| crystal | space group | method | result | measured |
|---|---|---|---|---|
| tetragonal SrGaInS₄ | P4/nbm | PBEsol | formation energy -1.09 eV atom⁻¹ | - |
| MgRh2CuB | P4/mmm | SevenNet-l3i5 (machine-learned potential) | frequency of the lowest Γ-point optical mode (negative values denote imaginary frequencies) 29.67 cm⁻¹ | - |
| tetragonal Rb₂KIrCl₆ | I4/m | LDA | mean atomic volume 25.9 A^3/atom | - |
| rhombohedral Sn₃Si₂ | R-3m | HSE06 | formation energy 0.14 eV atom⁻¹ | - |
| InAl3N2As2 | P3m1 | vdW-DF2 | mean atomic volume 19.1 A^3/atom | - |
| wurtzite CdSe | P63mc | mBEEF | mean atomic volume 29.3 A^3/atom | volume = 28.05 Å³/atom (diffraction) |
| orthorhombic Al₅As₃Sb₂ | Imm2 | HSE06 | calculated min. direct gap 1.388 eV | - |
| rhombohedral MgZrO₃ | R-3 | PBEsol | calculated E_gap 4.57 eV | - |